First-principles data

Within DFT-PBEsol, ordered KNaS₀.₅Te₀.₅ (space group P4mm) is found to have a modulus of rigidity (Hill average) of 11.65 GPa, an E_Hill of 29.49 GPa, an elastic tensor component C11 of 39.51 GPa, an elastic tensor component C12 of 6.30 GPa and an elastic tensor component C13 of 15.45 GPa.
Sr₂AgGa₃ (space group Pmm2) was studied in PET-OMAD-S (machine-learned potential), where its modulus of rigidity (Hill average) equals 22.02 GPa, its E_Hill equals 56.03 GPa, its isotropic Poisson ratio (VRH) equals 0.273, its isotropic aggregate V_P equals 3.623 km/s, its isotropic aggregate V_S equals 2.026 km/s and its elastic Debye temperature θ_D equals 228.4 K.
Within PET-MAD-S 1.6 (machine-learned potential), ordered Sn₀.₂₅Ge₀.₃₇₅Si₀.₃₇₅ (space group Cmm2) is found to have a modulus of rigidity (Hill average) of 36.74 GPa, an E_Hill of 92.63 GPa, an isotropic Poisson ratio (VRH) of 0.261, an empirically estimated Vickers hardness of 5.548 GPa, an isotropic aggregate V_P of 4.990 km/s and an isotropic aggregate V_S of 2.840 km/s.
Within SevenNet-0 (machine-learned potential), Ba₃InO (space group Pm-3m) is found to have a modulus of rigidity (Hill average) of 15.17 GPa, an E_Hill of 40.62 GPa, an elastic tensor component C11 of 61.75 GPa, an elastic tensor component C12 of 32.19 GPa, an elastic tensor component C44 of 15.43 GPa and an isotropic Poisson ratio (VRH) of 0.339.
Within PET-OMAD-S (machine-learned potential), ordered InP₀.₂As₀.₈ (space group I-4m2) is found to have a modulus of rigidity (Hill average) of 26.33 GPa, an E_Hill of 68.20 GPa, an elastic tensor component C11 of 97.16 GPa, an elastic tensor component C12 of 25.46 GPa, an elastic tensor component C13 of 44.19 GPa and an elastic tensor component C33 of 77.26 GPa.
HfTi₂Fe₆Sn₃ (space group Immm) was studied in PET-OMat-S (machine-learned potential), where its modulus of rigidity (Hill average) equals 103.5 GPa, its E_Hill equals 259.5 GPa, its frequency of the highest optical mode at Γ in the computed cell equals 277.7 cm-1, its TiFe₂Sn–HfFe₂Sn mixing energy (Fm-3m endmembers as reference) equals 5.274 meV/atom, its isotropic Poisson ratio (VRH) equals 0.254 and its isotropic aggregate V_P equals 5.768 km/s.
Within DFT-PBEsol, Ga2AlPSb2 (space group Imm2) is found to have a modulus of rigidity (Hill average) of 34.78 GPa, an E_Hill of 87.66 GPa, an isotropic Poisson ratio (VRH) of 0.260, an empirically estimated Vickers hardness of 5.252 GPa and an isotropic aggregate V_P of 4.748 km/s.
Within PET-OMat-S (machine-learned potential), ordered MgSe₀.₅Te₀.₅ (space group R-3m) is found to have a modulus of rigidity (Hill average) of 35.03 GPa, an E_Hill of 86.01 GPa, an elastic tensor component C11 of 99.83 GPa, an elastic tensor component C12 of 29.59 GPa, an elastic tensor component C13 of 29.08 GPa and an elastic tensor component C33 of 98.26 GPa.
ordered K₀.₅Li₀.₅InSe₂ (space group I-4) was studied in DFT-PBEsol, where its modulus of rigidity (Hill average) equals 6.34 GPa, its E_Hill equals 17.26 GPa, its elastic tensor component C11 equals 52.43 GPa, its elastic tensor component C12 equals 23.48 GPa and its elastic tensor component C13 equals 19.91 GPa.
Within DFT-PBEsol, Ag₂LiAsTeSe₃ (space group P1) is found to have a modulus of rigidity (Hill average) of 8.38 GPa, an E_Hill of 22.59 GPa, a frequency of the highest optical mode at Γ in the computed cell of 373.7 cm-1, an Ag₂LiAsSe₄–Ag₂LiAsTe₄ mixing energy (I-4 endmembers as reference) of -8.700 meV/atom, an isotropic Poisson ratio (VRH) of 0.348 and an isotropic aggregate V_P of 2.534 km/s.
SrMgZn (space group P4/nmm) was studied in PET-OMAD-S (machine-learned potential), where its modulus of rigidity (Hill average) equals 13.44 GPa, its E_Hill equals 34.69 GPa, its elastic tensor component C11 equals 39.82 GPa, its elastic tensor component C12 equals 21.10 GPa, its elastic tensor component C13 equals 22.87 GPa and its elastic tensor component C33 equals 35.67 GPa.
Hg5SSe4 (space group I-4m2) was studied in PET-MAD-S 1.6 (machine-learned potential), where its modulus of rigidity (Hill average) equals 12.06 GPa, its E_Hill equals 33.35 GPa, its elastic tensor component C11 equals 68.69 GPa, its elastic tensor component C12 equals 29.66 GPa, its elastic tensor component C13 equals 43.58 GPa and its elastic tensor component C33 equals 54.03 GPa.
Within DFT-PBEsol, CsNaAg2Se2 (space group P-3m1) is found to have a modulus of rigidity (Hill average) of 15.92 GPa, an E_Hill of 41.31 GPa, an elastic tensor component C11 of 83.84 GPa, an elastic tensor component C12 of 37.54 GPa, an elastic tensor component C13 of 23.27 GPa and an elastic tensor component C33 of 28.06 GPa.
MgSc₂CSb (space group P4/mmm) was studied in SevenNet-0 (machine-learned potential), where its modulus of rigidity (Hill average) equals 36.47 GPa, its E_Hill equals 96.68 GPa, its elastic tensor component C11 equals 158.2 GPa, its elastic tensor component C12 equals 53.94 GPa, its elastic tensor component C13 equals 68.13 GPa and its elastic tensor component C33 equals 133.9 GPa.
Within PET-OMAD-S (machine-learned potential), LuInTe₂ (space group R3m) is found to have a modulus of rigidity (Hill average) of 14.60 GPa, an E_Hill of 37.57 GPa, an elastic tensor component C11 of 37.13 GPa, an elastic tensor component C12 of 17.65 GPa, an elastic tensor component C13 of 26.40 GPa and an elastic tensor component C33 of 66.18 GPa.
Cd₂In₂O₅ (space group R3m) was studied in MACE-MPA-0 (machine-learned potential), where its modulus of rigidity (Hill average) equals 26.12 GPa, its E_Hill equals 72.92 GPa, its elastic tensor component C11 equals 157.9 GPa, its elastic tensor component C12 equals 118.4 GPa, its elastic tensor component C13 equals 79.58 GPa and its elastic tensor component C33 equals 179.4 GPa.
Zn2AsN3 (space group Cmc21) was studied in PET-OMAD-S (machine-learned potential), where its modulus of rigidity (Hill average) equals 75.91 GPa, its E_Hill equals 196.4 GPa, its frequency of the highest optical mode at Γ in the computed cell equals 781.1 cm-1, its isotropic Poisson ratio (VRH) equals 0.294, its isotropic aggregate V_P equals 6.627 km/s and its isotropic aggregate V_S equals 3.582 km/s.
Sn₃Pb₃S₂Se₄ (space group C2) was studied in DFT-PBEsol, where its modulus of rigidity (Hill average) equals 30.73 GPa, its E_Hill equals 78.00 GPa, its frequency of the highest optical mode at Γ in the computed cell equals 199.9 cm-1, its isotropic Poisson ratio (VRH) equals 0.269, its isotropic aggregate V_P equals 3.694 km/s and its isotropic aggregate V_S equals 2.077 km/s.
Within PET-OMat-S (machine-learned potential), LiIn₂BiS₂ (space group I-4m2) is found to have a modulus of rigidity (Hill average) of 12.11 GPa, an E_Hill of 32.11 GPa, an elastic tensor component C11 of 55.30 GPa, an elastic tensor component C12 of 26.10 GPa, an elastic tensor component C13 of 26.59 GPa and an elastic tensor component C33 of 28.81 GPa.
Within MACE-MPA-0 (machine-learned potential), Mo3Co (space group Cmmm) is found to have a modulus of rigidity (Hill average) of 89.85 GPa, an E_Hill of 244.0 GPa, an isotropic Poisson ratio (VRH) of 0.358, an isotropic aggregate V_P of 6.385 km/s, an isotropic aggregate V_S of 3.002 km/s and an elastic Debye temperature θ_D of 413.1 K.
Within SevenNet-l3i5+D3(BJ) (machine-learned potential), ordered Ba₀.₅Sr₀.₅La₂CdO₅ (space group I422) is found to have a modulus of rigidity (Hill average) of 20.83 GPa, an E_Hill of 58.06 GPa, an elastic tensor component C11 of 142.1 GPa, an elastic tensor component C12 of 62.45 GPa, an elastic tensor component C13 of 53.69 GPa and an elastic tensor component C33 of 197.5 GPa.
Within PET-OMAD-S (machine-learned potential), Mg₂PtAuSb₂ (space group P-4m2) is found to have a modulus of rigidity (Hill average) of 35.55 GPa, an E_Hill of 93.10 GPa, a frequency of the highest optical mode at Γ in the computed cell of 242.9 cm-1, a MgPtSb–MgAuSb mixing energy (F-43m endmembers as reference) of -16.31 meV/atom, an isotropic Poisson ratio (VRH) of 0.309 and an isotropic aggregate V_P of 3.817 km/s.
Within DFT-PBEsol, zinc-blende GaSb (space group F-43m) is found to have a modulus of rigidity (Hill average) of 30.54 GPa, an E_Hill of 76.49 GPa, an elastic tensor component C11 of 80.20 GPa, an elastic tensor component C12 of 37.07 GPa, an elastic tensor component C44 of 38.57 GPa and an isotropic Poisson ratio (VRH) of 0.252. As measured, it has a shear modulus of 34.2 GPa (isotropic average of measured elastic constants), a Young's modulus of 76 GPa (cubic, 298 K), a C11 of 88.87 GPa (single crystal, 293 K, ultrasonic), a C12 of 40.3 GPa (cubic), a C44 of 43.16 GPa (298 K, ultrasonic wave velocities) and a Poisson's ratio of 0.3 (sphalerite).
Within DFT-PBEsol, Sc₃Tl₂InTe₆ (space group C2/m) is found to have a modulus of rigidity (Hill average) of 23.63 GPa, an E_Hill of 58.70 GPa, a frequency of the highest optical mode at Γ in the computed cell of 236.9 cm-1, a ScInTe₂–ScTlTe₂ mixing energy (R-3m endmembers as reference) of 1.068 meV/atom, an isotropic Poisson ratio (VRH) of 0.242 and an isotropic aggregate V_P of 3.237 km/s.
Within DFT-PBEsol, scandium(III) telluride (space group R-3) is found to have a modulus of rigidity (Hill average) of 25.99 GPa, an E_Hill of 63.45 GPa, an elastic tensor component C11 of 68.67 GPa, an elastic tensor component C12 of 19.84 GPa, an elastic tensor component C13 of 24.11 GPa and an elastic tensor component C33 of 67.59 GPa.
Within SevenNet-l3i5 (machine-learned potential), In₆GaP₄As₃ (space group R3m) is found to have a modulus of rigidity (Hill average) of 30.21 GPa, an E_Hill of 76.86 GPa, an elastic tensor component C11 of 99.05 GPa, an elastic tensor component C12 of 36.56 GPa, an elastic tensor component C13 of 32.42 GPa and an elastic tensor component C33 of 105.3 GPa.
ZrCrAu8 (space group P4/m) was studied in PET-OMat-S (machine-learned potential), where its modulus of rigidity (Hill average) equals 36.21 GPa, its E_Hill equals 98.40 GPa, its elastic tensor component C11 equals 145.4 GPa, its elastic tensor component C12 equals 90.32 GPa, its elastic tensor component C13 equals 104.9 GPa and its elastic tensor component C33 equals 160.7 GPa.
Within DFT (r2SCAN), ordered Ag₂GeSTe₁.₅Se₀.₅ (space group P1) is found to have a modulus of rigidity (Hill average) of 13.00 GPa, an E_Hill of 35.64 GPa, an isotropic Poisson ratio (VRH) of 0.371, an isotropic aggregate V_P of 3.350 km/s and an isotropic aggregate V_S of 1.518 km/s.
CaZnAsF (space group P4/nmm) was studied in DFT-PBEsol, where its modulus of rigidity (Hill average) equals 33.41 GPa, its E_Hill equals 85.55 GPa, its elastic tensor component C11 equals 148.8 GPa, its elastic tensor component C12 equals 24.33 GPa and its elastic tensor component C13 equals 38.78 GPa.
GdSc5TeO12 (space group P1) was studied in DFT (r2SCAN), where its modulus of rigidity (Hill average) equals 79.42 GPa, its E_Hill equals 206.0 GPa, its frequency of the highest optical mode at Γ in the computed cell equals 743.7 cm-1, its highest spin moment of any atom equals 6.888 μ_B, its Gd₆TeO₁₂–Sc₆TeO₁₂ mixing energy (R-3 endmembers as reference) equals 16.32 meV/atom and its isotropic Poisson ratio (VRH) equals 0.297.
Within PET-MAD-S 1.6 (machine-learned potential), ordered CdPbSe₀.₅S₁.₅ (space group C2) is found to have a modulus of rigidity (Hill average) of 25.93 GPa, an E_Hill of 66.84 GPa, an isotropic Poisson ratio (VRH) of 0.289, an isotropic aggregate V_P of 3.522 km/s, an isotropic aggregate V_S of 1.920 km/s and an elastic Debye temperature θ_D of 220.9 K.
Within PET-OMAD-S (machine-learned potential), gallium(III) arsenide (space group Cmc2₁) is found to have a modulus of rigidity (Hill average) of 36.68 GPa, an E_Hill of 92.62 GPa, an isotropic Poisson ratio (VRH) of 0.263, an isotropic aggregate V_P of 4.642 km/s, an isotropic aggregate V_S of 2.634 km/s and an elastic Debye temperature θ_D of 307.9 K. As measured, GaAs (F-43m) has a shear modulus of 47 GPa (polycrystal, 298 K), a Young's modulus of 117 GPa, a Poisson's ratio of 0.25, a longitudinal speed of sound of 5.24 km/s, a transverse speed of sound of 3.35 km/s (300 K) and a Debye temperature of 360 K (effective value at 300 K).